DFT results

When a Zr_La center in LaRuAsO (space group P4/nmm, tetragonal) (dopant: Zr, 12.5%) is calculated with r²SCAN+SOC, the density of states within about 0.4 eV of the Fermi level is 0.231 states/eV per atom.
In the lab, GaP0.25As0.75 (alloy, F-43m) shows a band gap of 1.72 eV (film, photoluminescence). When a neutral As_P center (site 2 of 2) in ordered GaP0.25As0.75 (space group Pm, monoclinic) (32 atoms/cell) is calculated with HSE06, the computed widest gap near the Fermi level is 1.715 eV and the computed gap between filled and empty levels is 1.715 eV.
We ran EAM (force field) on a Pt4Ag(100) slab (space group I4/m, tetragonal) (film 9.4 angstroms in thickness) and found that its surface energy is 2.16 J/m2.
When a (110) film of LaSb (about 15 Å thick, with Lu for the outermost La) is calculated with HSE03, the density of states within about 0.2 eV of the Fermi level is 0.472 states/eV per atom.
When ZrGa2 (space group Cmmm, orthorhombic) is calculated with AM05, the density of states within about 0.2 eV of the Fermi level is 0.341 states/eV per atom.
When a VMo(110) slab (space group Fd-3m, cubic) (film 12.9 angstroms in thickness) is calculated with HSE06, the work function is 4.72 eV.
We ran r2SCAN on Na3LiB4C4 (space group P-6m2, hexagonal) and found that its shear modulus (Hill average) is 115.5 GPa, its Young's modulus (Hill average) is 274.4 GPa, its elastic constant C11 is 535.7 GPa, its elastic constant C12 is 74.02 GPa, its elastic constant C13 is 1.97 GPa and its elastic constant C33 is 226.9 GPa.
When In6Al2PtO8 (space group Fm-3m, cubic) is calculated with HSE06, the volume is 14.4 Å³/atom.
When CuO2F2 (space group C2/m) is calculated with SevenNet-0+D3(BJ) (machine-learned potential), the bulk modulus is 17 GPa.
When a neutral N_i center in Ag3In (space group C2/m, monoclinic) (32-atom supercell, In-rich conditions) is calculated with HSE06 (remark: doubtful: it includes the strain energy of another functional's geometry), the formation energy is 3.00 eV.
We ran HSE06 on a (100) film of Ir2CoZn (about 9 Å thick) (remark: doubtful) and found that its work function is 4.86 eV.
We ran PBEsol on a Cu_Co center (next to 6 Fe and 2 Mn) in MnFe5Co6 (space group C2/m, monoclinic) (1 of 12 replaced) and found that its substitution energy is 0.69 eV.
We ran HSE03 on a (111) film of EuPd3 (about 7 Å thick, with Sc for the outermost Eu) and found that its net magnetic moment is 0.50 μB/atom.
We ran r2SCAN on a TiRu2Ni3Al4(110) slab (space group P4mm, tetragonal) (film 4.2 angstroms in thickness) and found that its density of states within about 0.2 eV of the Fermi level is 0.600 states/eV per atom.
We ran PBEsol on a neutral H interstitial in Hf3VC2As2 (space group P3m1) (32-atom cell) and found that its density of states within about 0.4 eV of the Fermi level is 0.384 states/eV per atom.
When Ti3WNi2 (space group P4/mmm) is calculated with EAM (force field) (remark: doubtful: it relaxed to a cell whose proportions differ from the given one's by over 8%), the lowest optical phonon at the zone centre (negative if imaginary) is 103.3 cm⁻¹.
When Ni8CuAu (space group C2/m, monoclinic) is calculated with EAM (force field), the volume is 11.5 Å³/atom.
When a Ta3W2C5(010) slab (space group Immm, orthorhombic) (film 6.6 angstroms in thickness) is calculated with PBEsol, the work function is 3.85 eV.
We ran r2SCAN on Cd substituting for Al (site 4 of 4) in GaAl7As8 (space group Amm2) (1 in 21) (remark: doubtful) and found that its substitution energy is 1.72 eV.
We ran HISS on NbPt2 (space group I4/mmm, tetragonal) and found that its density of states within about 0.2 eV of the Fermi level is 0.332 states/eV per atom and its mean Fermi velocity is 6.188 10⁵ m/s.
When an As_P center (next to 2 Hf and 4 Zr) in ordered Hf0.25Zr0.75P (space group Pm-3m, cubic) (1 of 16 replaced) is calculated with r²SCAN+SOC, the density of states within about 0.4 eV of the Fermi level is 0.435 states/eV per atom.
We ran PBEsol on a neutral N_i center in Ba2ZrFeO6 (space group I4/mmm, tetragonal) (30-atom host supercell, chemical potentials taken from the elemental phases) (remark: doubtful: the cell isn't fully relaxed) and found that its formation energy is 5.80 eV.
When Na substituting for Ag in Ag2Al2S3Se (space group C2) (1 in 8) is calculated with B3PW91, the computed widest gap near the Fermi level is 3.325 eV and the computed gap between filled and empty levels is 3.325 eV.
When a neutral V_Ti center (site 2 of 3) in ZrTi5C6 (space group C2/m, monoclinic) (36 atoms/cell) is calculated with MVS, the density of states within about 0.4 eV of the Fermi level is 0.233 states/eV per atom.
We ran PBEsol on KRb2Tl3I6 (space group C2/m) (remark: doubtful: it relaxed to a cell whose proportions differ from the given one's by over 8%) and found that its volume is 43.9 Å³/atom.
We ran r²SCAN+rVV10 on a S_I center in Cr2Se2ClI (space group Pmm2, orthorhombic) (1 of 4 replaced) and found that its lattice constant a is 3.611 Å, its lattice constant b is 5.008 Å, its lattice constant c is 7.937 Å, its mean distance from the doped site to its 2 nearest neighbours is 2.241 Å and its change in volume per atom is -1.727 %.
We ran r2SCAN on a Zn_Ti center in AlB2-type titanium diboride (space group P6/mmm, hexagonal) (1 of 8 replaced) and found that its lattice constant a is 3.020 Å, its lattice constant c is 3.265 Å, its mean distance from the doped site to its 12 nearest neighbours is 2.409 Å and its change in volume per atom is 0.997 %.
When a Cr_Bi center in bismuth oxyselenide (space group I4/mmm, tetragonal) (1 of 10 replaced) is calculated with r²SCAN+rVV10, the net spin moment of the cell is 3 μB.
When a neutral Zn_Cd center (site 2 of 4) in MgCd4Zn3O8 (space group P3m1, trigonal) (48-atom host supercell, chemical potentials taken from the elemental phases) is calculated with MS0 (remark: doubtful: it includes the strain energy of another functional's geometry), the formation energy is -1.15 eV.
When a sheet of Sn2Te3 (space group R-3m) (3 layers) is calculated with rVV10 (remark: doubtful), the cleavage energy is 0.51 J/m2.
We ran DSH on Ba2Sc2O5 (space group P4/mmm, tetragonal) and found that its computed widest gap near the Fermi level is 4.081 eV and its computed gap between filled and empty levels is 4.081 eV.
We ran PBEsol+D3(BJ) on K2SCl6 (space group Fm-3m, cubic) and found that its mean electron effective mass is 0.40 m_e.